Calculated properties

crystal & space group & case & theory & remark & maximum zone-center phonon frequency (no LO-TO splitting) [cm⁻¹] & expt. \\
\hline
Na₃OCl & #221 & +0.5% biaxial strain in the (001) plane & GGA-PBEsol & without LO-TO splitting & 415 & - \\
Li₂Sn & #194 & - & GGA-PBEsol & without LO-TO splitting & 362 & - \\
zinc-blende indium antimonide & #216 & - & GGA-PBE & without LO-TO splitting & 167 & highest zone-centre phonon 179.6 cm⁻¹ (zincblende, 300 K, polarized micro-Raman) \\
Pd2AuInSn & P3m1 & - & PET-MAD-S 1.6 (machine-learned potential) & without LO-TO splitting & 203 & - \\